First-principles data

Crystal, Space group, System, Method, Result, experiment
TiTcOsSb, P4/nmm, -, r²SCAN+rVV10, D_calc 12.32 g/cm^3; decomposition energy ΔE_d (compound minus competing phases) 77 meV/atom; E_coh per atom 6.05 eV per atom; total density of states (TDOS) at E_F 0.03 per eV per atom, -
Y-Pd-Cd compound YPd2Cd, Fm-3m, -, "r²SCAN, from the optical spectrum", Drude plasma energy ħω_p 6.53 eV, -
potassium palladium bismuth telluride (KPd3Bi2Te2), P-3m1, -, "the learned potential PET-MAD, at its own relaxed structure and not DFT's", V_0 (MLIP-relaxed structure) 26.15 Å^3/atom; MLIP formation energy (MLIP-relaxed structures) -0.528 eV per atom; energy relative to competing phases from a machine-learning potential at its own optimized geometries 10 meV/atom, -
sodium cadmium fluoride (NaCdF3), R3c, -, a switching path (energies and Berry phases in r²SCAN), ideal polarisation reversal field 21.4 MV/cm, -
lithium scandium ruthenium carbide (LiSc2RuC4), Immm, -, r2SCAN, mean atomic volume 11 Å^3/atom, -
cesium silver chloride (Cs2Ag3Cl), P321, no spin, vdW-DF3-opt2, D_calc 4.90 g/cm^3; total density of states (TDOS) at E_F 0.274 per eV per atom, -
lithium germanide (Li3Ge), P63/mmc, -, r2SCAN, "principal plasma energy ratio ħω_p,mid/ħω_p,max 1", -
thorium titanium oxide (ThTi2O6), C2/m, -, r²SCAN+rVV10, mean atomic volume 13 Å^3/atom, volume 12.84 Å³/atom (diffraction)
SnCaP2Se6, P21, -, r2SCAN, enthalpy of formation -0.7 eV per atom, -
sodalite-type AlPO4, P-43n, -, r²SCAN+rVV10, enthalpy of formation -2.8 eV per atom, "AlPO4 (phase not stated): formation enthalpy -1733.8 kJ/mol (single crystal, 298 K)"
palladium zirconium selenide (PdZrSe2), P3m1, -, r2SCAN, mean atomic volume 22 Å^3/atom, -
fluorite-type MgF2, Fm-3m, -, r²SCAN+U, calculated direct band gap 8.03 eV, MgF2 (P42/mnm): band gap 12.2 eV